Computed values

* tetragonal BaLaCoS4 (I4mm, No. 107): PBEsol+SOC D(E) averaged from about 0.2 eV below to about 0.2 eV above EF 0.477 states/eV per atom
* La4Ti3O12 (R-3), +0.75% biaxial strain in the (0001) plane: r2SCAN meta-GGA (remark: without LO-TO splitting) maximum zone-center phonon frequency (no LO-TO splitting) 743 cm-1
* tetragonal Cd5Ag (P4/mmm, No. 123): MACE-MPA-0 (machine-learned potential) wavenumber of the lowest-lying optical phonon at the Brillouin zone centre (negative if imaginary) 17.07 cm-1
* rhombohedral NbMo4 (R-3m, No. 166): r2SCAN meta-GGA (remark: without LO-TO splitting) maximum zone-center phonon frequency (no LO-TO splitting) 248 cm-1
* trigonal Na2LaAgI6 (P-3m1, No. 164): HSE06 hybrid DFT mean atomic volume 59.4 Å^3/atom
* monoclinic MoSnS2Te2 (C2, No. 5): PBEsol+DMFT largest screened d-shell local moment in the paramagnetic phase 0.000 Bohr magnetons, maximum short-time (τ = 0) d-shell moment 1.756 Bohr magnetons
* RbKNaRhH6 (P3m1): MS1 theoretical band-gap energy 3.52 eV
* monoclinic ordered Mg0.5Zn0.5PbBr4 (C2/m, No. 12): optB88-vdW (remark: without LO-TO splitting) maximum zone-center phonon frequency (no LO-TO splitting) 241 cm-1
* AgCd2GaS4 (I-42m): PET-OMat-S (machine-learned potential) mean atomic volume 24.1 Å^3/atom [observed: AgCd2GaS4 (Pmn21): volume = 23.30 Å³/atom (293 K, diffraction)]
* KLa2RuO6 (C2/m): GGA-PBEsol (remark: not the ground state; without LO-TO splitting) maximum zone-center phonon frequency (no LO-TO splitting) 674 cm-1
* orthorhombic Ca2MgAsSb (Cmc21, No. 36), under 4 GPa pressure: DFT-LDA theoretical smallest direct gap 1.003 eV
* trigonal SbAuNiSn (P3m1, No. 156): WC mean atomic volume 19.7 Å^3/atom
* orthorhombic RuCoAl (Cmcm, No. 63): optB88-vdW (remark: doubtful: it includes the strain energy of another functional's geometry) E_f -0.18 eV atom⁻¹
* half-Heusler TaRuSb, +2.4% strain applied along the [001] axis: DFT-LDA energy relative to the unstrained structure 6.171 meV atom⁻¹, uniaxial stress σ (positive in tension) 4.552 GPa
* Ba2FeO2F2 (I4/mmm): r2SCAN meta-GGA D_calc 5.529 g cm⁻³, nearest-neighbor distance averaged over all atoms 2.384 Å, cell length a 4.115 Å, c-axis lattice parameter 14.21 Å, mean bond length between the Ba site and its 8 nearest neighbours 2.720 Å
* cubic AlN (Fm-3m, No. 225), -3.6% biaxial (001) strain at constant perpendicular cell length: GGA-PBEsol theoretical smallest direct gap 6.524 eV [observed: AlN (F-43m): smallest direct gap = 5.93 eV (film, spectroscopic ellipsometry)]